First-principles data

According to HSE06, the (1 1 0) face of VPd2Cu (P4/mmm) (slab thickness = 3.8 Å) (remark: doubtful: it includes the strain energy of another functional's geometry) has a specific surface energy of 1.27 J/m2.

At the rVV10 level, La5Pb3Se (P63/mcm) shows a mean density of states in a window of roughly ±0.4 eV centred on EF of 0.791 states/eV per atom.

In the lab, SnSe (orthorhombic (GeS-type, Pnma)) shows an electron affinity of 4.03 eV ((100) face, photoemission plus optical absorption). At the PBEsol level, a freestanding sheet of SnSe (P21/m) (2-layer-thick film) (remark: doubtful: the cells may differ in a second way, such as a distortion that only some of them made, so their differences needn't come from the stated change) shows an electron affinity (EA) of 3.63 eV.

At the WC level, NaMg2AlSe4 (I-42m) shows a bulk modulus B of 37 GPa.